First-principles data

trigonal ScZrInN (scandium zirconium indium nitride) [#164] by r2SCAN => enthalpy of formation -1.3 eV/atom
rhombohedral PtAlO2 (platinum aluminum oxide) [#166] by HSE06 => enthalpy of formation -2.1 eV/atom
monoclinic TlIn3I3Br [#6] by r2SCAN+rVV10 => enthalpy of formation -0.6 eV/atom
cubic SrPd3 intermetallic [#221] by r2SCAN => enthalpy of formation -0.4 eV/atom
orthorhombic CaPdSb (calcium palladium antimonide) [#62] by r2SCAN+rVV10 => enthalpy of formation -1.0 eV/atom
Pb2BeO3 [R32] by r2SCAN => enthalpy of formation -1.7 eV/atom
tetragonal LiNbO2F2 [#119] by r2SCAN+rVV10 => enthalpy of formation -3.1 eV/atom
tetragonal ThAl2 intermetallic [#141] by r2SCAN => enthalpy of formation -0.5 eV/atom [expt.: ThAl2 (P6/mmm): formation enthalpy -140 kJ/mol, or -0.485 eV/atom (298 K, direct synthesis calorimetry)]